PBEsol gives ordered Mg₀.₅Zn₀.₅Se [R3m, no. 160] a lattice constant a of 4.082 Å and a lattice constant c of 20.13 Å.
LDA predicts that a (111) slab of nickel (Ni) (around 14 Å in thickness) has a lattice constant a of 2.422 Å, a mean distance to the nearest neighbour of 2.411 Å and a height between the outermost atoms of 11.82 Å.
PBEsol gives substitutional chlorine on the fluorine site (Cl(F)) (next to 3 F, 1 Lu, 3 O and 3 Y) in LuYO₂F₂ [R3m, no. 160] (sublattice concentration 1/8) a lattice constant a of 3.692 Å, a lattice constant c of 21.46 Å, a mean distance from the doped site to its 10 nearest neighbours of 2.863 Å and a change in volume per atom of 11.90 %.
r²SCAN predicts that Sb substituting for Ge (site 1 of 2) in 4H-Ge [P63/mmc] (1 in 32) has a lattice constant a of 4.047 Å, a lattice constant c of 13.19 Å, a mean distance from the doped site to its 4 nearest neighbours of 2.639 Å and a change in volume per atom of 2.566 %.
PBE gives S substituting for N in willemite-II Si3N4 [I-43d] (1 in 16) a lattice constant a of 6.588 Å, a mean distance from the doped site to its 3 nearest neighbours of 2.134 Å and a change in volume per atom of 4.674 %.
PBE gives InAlS3 [R-3] a lattice constant a of 6.342 Å and a lattice constant c of 17.30 Å.
In experiments on BaZrO3 (Pm-3m), a = 4.193 Å (cubic perovskite). PBE gives cubic perovskite barium zirconium oxide a lattice constant a of 4.236 Å.
PBE predicts that substitutional zinc on the copper site (Zn(Cu)) (site 2 of 2) in Cu₂PbO₂ [C2/c, no. 15] (25% Zn substitution) has a lattice constant a of 8.362 Å, a lattice constant b of 8.309 Å, a lattice constant c of 6.145 Å and a change in volume per atom of 1.473 %.
r²SCAN gives SrRuO3 [I4/mcm] a lattice constant a of 5.524 Å and a lattice constant c of 7.987 Å.
PBEsol predicts that substitutional cobalt on the nickel site (Co(Ni)) in PdNi [R-3m, no. 166] (sublattice concentration 1/16) has a lattice constant a of 2.652 Å, a lattice constant c of 12.52 Å, a mean distance from the doped site to its 12 nearest neighbours of 2.610 Å and a change in volume per atom of 0.035 %.
PBEsol predicts that ordered CdS₀.₂₅Se₀.₂₅Te₀.₅ [Pm, no. 6] has a lattice constant a of 7.199 Å, a lattice constant b of 4.393 Å and a lattice constant c of 7.617 Å.
PBE gives CdZn3S3Se [Cm] (under +1.6% of biaxial strain in the (001) plane (on the ordered crystal's own axes)) a lattice constant a of 14.69 Å, a lattice constant b of 4.034 Å and a lattice constant c of 6.860 Å.
r²SCAN gives MgCd₂Hg₃S₆ [Cm, no. 8] a lattice constant a of 7.193 Å, a lattice constant b of 12.46 Å and a lattice constant c of 7.164 Å.
PBEsol predicts that AlW₂ [Fmmm, no. 69] has a lattice constant a of 3.152 Å, a lattice constant b of 4.476 Å, a lattice constant c of 13.05 Å, a density of 14.24 g/cm³, a mean distance to the nearest neighbour of 2.679 Å and a shortest distance between two atoms of 2.679 Å.
In experiments on SrTiO3 (Pm-3m), a = 3.905 Å (cubic perovskite, bulk) and the density is 5.13 g/cm³ (isometric, single crystal). PBE gives tausonite (strontium titanium oxide) a lattice constant a of 3.938 Å, a density of 4.988 g/cm³, a mean distance to the nearest neighbour of 2.132 Å and a mean distance from Ti to its 6 nearest neighbours of 1.969 Å.
r²SCAN predicts that CdMgSTe [P3m1] has a lattice constant a of 4.348 Å, a lattice constant c of 14.21 Å, a density of 4.232 g/cm³, a mean distance to the nearest neighbour of 2.626 Å and a mean distance from Mg to its 4 nearest neighbours of 2.687 Å.
PBEsol gives ordered Ge₀.₅Si₀.₅O₂ [C222₁, no. 20] a lattice constant a of 7.074 Å, a lattice constant b of 7.079 Å and a lattice constant c of 7.014 Å.
PBEsol gives substitutional mercury on the copper site (Hg(Cu)) in dicopper oxide (Cu₂O) [Pn-3m, no. 224] (sublattice concentration 1/16) a lattice constant a of 4.324 Å, a mean distance from the doped site to its 2 nearest neighbours of 2.425 Å and a change in volume per atom of 3.957 %.
PBEsol gives InGaO3 [R3c] a lattice constant a of 5.261 Å and a lattice constant c of 13.80 Å.
PBEsol predicts that Ti3NbSi8 [Amm2] has a lattice constant a of 7.151 Å, a lattice constant b of 3.516 Å and a lattice constant c of 13.45 Å.
PBE predicts that Ag₃Zn₂ [R-3m, no. 166] has a lattice constant a of 2.906 Å and a lattice constant c of 34.45 Å.
PBE gives magnesium difluoride (MgF₂) [Imma, no. 74] a lattice constant a of 3.905 Å, a lattice constant b of 6.390 Å and a lattice constant c of 8.957 Å.
Measurements on DyPtBi (F-43m) find a = 6.644 Å (single crystal). PBEsol predicts that DyPtBi [F-43m, no. 216] has a lattice constant a of 6.664 Å, a density of 12.71 g/cm³, a mean distance to the nearest neighbour of 2.886 Å and a shortest distance between two atoms of 2.886 Å.
rev-vdW-DF2 predicts that Ge2SbAlSe5 [P3m1] has a lattice constant a of 3.910 Å, a lattice constant c of 15.89 Å, a density of 5.439 g/cm³, a mean distance to the nearest neighbour of 2.712 Å and a mean spacing of the layers of 15.89 Å.